Calculated properties

PBE run on rutile FeF2 [#136] finished: volume = 12.5 Å³ per atom [expt.: volume = 12.16 Å³/atom (diffraction)]
PBE run on ZrTa4C5 [#12] finished: lattice constant a = 10.60 Å, lattice constant b = 3.194 Å, lattice constant c = 7.830 Å, density = 12.60 g/cm³, mean distance to the nearest neighbour = 2.235 Å, β of the conventional cell = 119.5 °
rSCAN run on D022 TiAl3 finished: density of states within about 0.2 eV of the Fermi level = 0.411 states/eV per atom, mean Fermi velocity = 4.925 10⁵ m/s
PBEsol run on NiAg3 [#123], under uniaxial strain of -1% in the [110] direction finished: computed band gap = 0.00 eV
PBE+D3(BJ) run on AuCuSn8 [#21] finished: volume = 24.9 Å³ per atom
vdW-DF-cx run on MgZn5O6 [#146], +2% (0001) biaxial strain, out-of-plane dimension fixed finished: hole mass (harmonic mean over directions) = 0.565 m_e
r2SCAN run on ordered Sn0.125Ge0.25Si0.625 [#156], (0001) plane strained biaxially by -1.6% finished: volume = 21.8 Å³ per atom
LDA run on MoSSe [#187], (0001) plane strained biaxially by +1.5% finished: volume = 18.6 Å³ per atom